Simulation summary

| Formula | Space group | System | Functional | Remark | Result | experiment |
|---|---|---|---|---|---|---|
| LiAsF6 | Fm-3m | - | HSE06 | without LO-TO splitting | maximum zone-center phonon frequency (no LO-TO splitting) 713 cm-1 | LiAsF6 (R-3): highest zone-centre phonon 712 cm⁻¹ (powder, infrared absorption) |
| tetragonal BaAu₂Ga₂ intermetallic | I4/mmm | - | PBEsol | - | mean atomic volume 22.4 Å3/atom | - |
| GaAlN2 | Pmmn | - | rSCAN | - | calculated minimum direct band gap 2.987 eV | - |
| orthorhombic magnesium tantalum nitride (Mg₃TaN₃) | Cmcm | +2% biaxial strain in (100), no Poisson relaxation | r2SCAN | - | average distance from each atom to its closest neighbor 2.030 Å; minimum distance from N to its nearest neighbors 1.923 Å; maximum distance from N to its first-shell neighbors 2.588 Å | - |
| Co3Cu | P4/mmm | - | mBEEF | - | magnetic moment 1.35 μ_B/atom | - |
| monoclinic Zn₄Se₂STe | Pm | - | BEEF-vdW | doubtful: it relaxed to a cell whose proportions differ from the given one's by over 8% | calculated band gap Eg 1.39 eV | - |
| PtAu | P63/mmc | - | SG4 | - | mean atomic volume 15.9 Å3/atom | - |
| rhombohedral barium aluminum oxide (Ba₃Al₄O₉) | R-3m | - | MACE-MPA-0+D3(BJ) (machine-learned potential) | - | mean atomic volume 11.9 Å3/atom | - |
| LaCd5 | P6/mmm | - | PBEsol | - | ρλ figure of merit for basal-plane transport 21.41 10⁻¹⁶ Ω m²; bulk resistivity × MFP, c direction 14.97 10⁻¹⁶ Ω m²; isotropic Poisson ratio (VRH) 0.296; longitudinal wave velocity of the polycrystalline aggregate 3.592 km/s; polycrystalline transverse sound velocity 1.933 km/s; Debye temperature derived from elastic moduli 224.8 K | - |
| OsP4 | C2221 | - | PBEsol | - | directional harmonic mean hole mass ⟨1/mh*⟩⁻¹ 0.338 m_0; GH 117.0 GPa; aggregate Young's modulus Y (VRH) 287.0 GPa; isotropic Poisson ratio (VRH) 0.227; longitudinal wave velocity of the polycrystalline aggregate 6.992 km/s | - |
| trigonal hafnium platinum sulfide (Hf₂PtS₆) | P-3m1 | - | MACE-MPA-0+D3(BJ) (machine-learned potential) | without LO-TO splitting | maximum zone-center phonon frequency (no LO-TO splitting) 337 cm-1 | - |
| orthorhombic Ca₃GeO | Imma | +0.75% (001) biaxial strain | HSE06 | - | cell parameter a 6.716 Å; cell length b 9.500 Å; lattice parameter c 6.665 Å; volumetric mass density 3.262 g cm⁻³; average distance from each atom to its closest neighbor 2.524 Å; minimum distance from O to its nearest neighbors 2.371 Å | Ca3GeO (Imma): a = 6.676, b = 9.441, c = 6.676 Å (single crystal, 100 K, single-crystal XRD, on the paper's own axes) |
| rhombohedral SiH | R-3m | - | LDA | - | calculated band gap Eg 1.93 eV | - |
| cubic hafnium nitride (Hf₄N) | Pm-3m | - | M06-SX | - | mean atomic volume 18.2 Å3/atom | - |
| monoclinic PtAu₃ intermetallic | C2/m | -2.4% (001) biaxial strain | r2SCAN+SOC | - | electronic density of states near the Fermi level (within about 0.2 eV) 0.402 states/eV per atom; average vF 7.502 10⁵ m/s | - |
| tetragonal Li₄OI₂ | I4/mmm | - | r2SCAN+D3(BJ)-ATM | - | mean atomic volume 18.2 Å3/atom | - |
| monoclinic TaNbPt₂Pd₈ intermetallic | C2/m | ε_[100] = +4.5%, uniaxial | r2SCAN | - | wavenumber of the lowest-lying optical phonon at the Brillouin zone centre (negative if imaginary) 41.70 cm-1 | - |
| trigonal Ta₄CN | P-3m1 | - | AM05 | - | mean atomic volume 13.4 Å3/atom | - |
| rhombohedral WSSe | R3m | P = 6 GPa | GFN1-xTB (tight binding) | - | mean atomic volume 16.3 Å3/atom | - |
| tetragonal HfRhAu₂ intermetallic | P4/mmm | - | HSE06 | without LO-TO splitting | maximum zone-center phonon frequency (no LO-TO splitting) 178 cm-1 | - |
| monoclinic Sn₄CO | P2/m | - | PBEsol | - | calculated band gap Eg 0.00 eV | - |
| rhombohedral CaPdP₂O₆ | R3 | - | PBEsol | - | volumetric mass density 3.352 g cm⁻³; average distance from each atom to its closest neighbor 1.655 Å; cell parameter a 5.701 Å; mean distance d_avg of the 6 nearest atoms from the P site 2.288 Å | - |
| α-nitrogen (N) | - | P = 2 GPa | HSE06+D3 | - | calculated minimum direct band gap 9.203 eV | N2 (Pa-3): optical gap 8.5 eV (film, 6 K, VUV absorption) |
| tetragonal VPtAl₂ intermetallic | P4/mmm | - | LDA | - | electronic density of states near the Fermi level (within about 0.2 eV) 0.662 states/eV per atom; average vF 3.362 10⁵ m/s | - |
| trigonal Cs₃LiMoWO₈ | P3m1 | - | AM05 | - | formation energy from the elements -2.28 eV/atom | - |
| triclinic sodium lithium tin oxide (Na₃LiSn₂O₆) | P1 | - | MS0 | doubtful: it includes the strain energy of another functional's geometry | mixing energy relative to Na₂SnO₃ and Li₂SnO₃ in the C2/c structure 18.95 meV/atom | - |
| rhombohedral aluminum silicide (Al₆Si₅) | R-3c | - | MACE-MPA-0 (machine-learned potential) | - | GH 20.82 GPa; aggregate Young's modulus Y (VRH) 57.10 GPa; elastic stiffness constant C11 96.53 GPa; elastic stiffness constant C12 51.26 GPa; elastic stiffness constant C13 65.47 GPa; elastic stiffness constant C33 119.0 GPa | - |
| monoclinic scandium indium nitride (Sc₂InN₃) | C2/c | - | HSE06 | - | cell parameter a 5.553 Å; cell length b 9.631 Å; lattice parameter c 5.577 Å; volumetric mass density 5.832 g cm⁻³; average distance from each atom to its closest neighbor 2.230 Å; conventional unit cell angle β 109.6 degrees | - |
| rhombohedral CsICl₆ | R-3m | - | LDA | - | wavenumber of the lowest-lying optical phonon at the Brillouin zone centre (negative if imaginary) -34.79 cm-1; mean clamped-ion dielectric constant 4.919; orientationally averaged refractive index in the long-wavelength limit 2.218; Δn (ne − no) 0.220 | - |
| cubic PdInSn intermetallic | F-43m | - | LDA | - | formation energy from the elements -0.42 eV/atom | - |
| trigonal zinc cadmium arsenide (ZnCd₃As₈) | P-3m1 | - | PBEsol | - | polycrystalline transverse sound velocity 1.775 km/s; Debye temperature derived from elastic moduli 216.0 K | - |
| hexagonal yttrium dialuminide (YAl₂) | P6/mmm | +2% (0001) biaxial strain | LDA | - | mean atomic volume 20.3 Å3/atom | - |